Formula; Symmetry; System; measured; Method; Remark; Result
ScCuO₂; C2/m; -; ScCuO2 (P63/mmc): volume = 12.78 Å³/atom (11 K, diffraction); r2SCAN meta-GGA; -; volume 12.7 Å³/atom
(010)-oriented monoclinic Cu₂SnS₃ surface; -; 5.7 Å slab; -; DFT (PBEsol); doubtful; work function 4.92 eV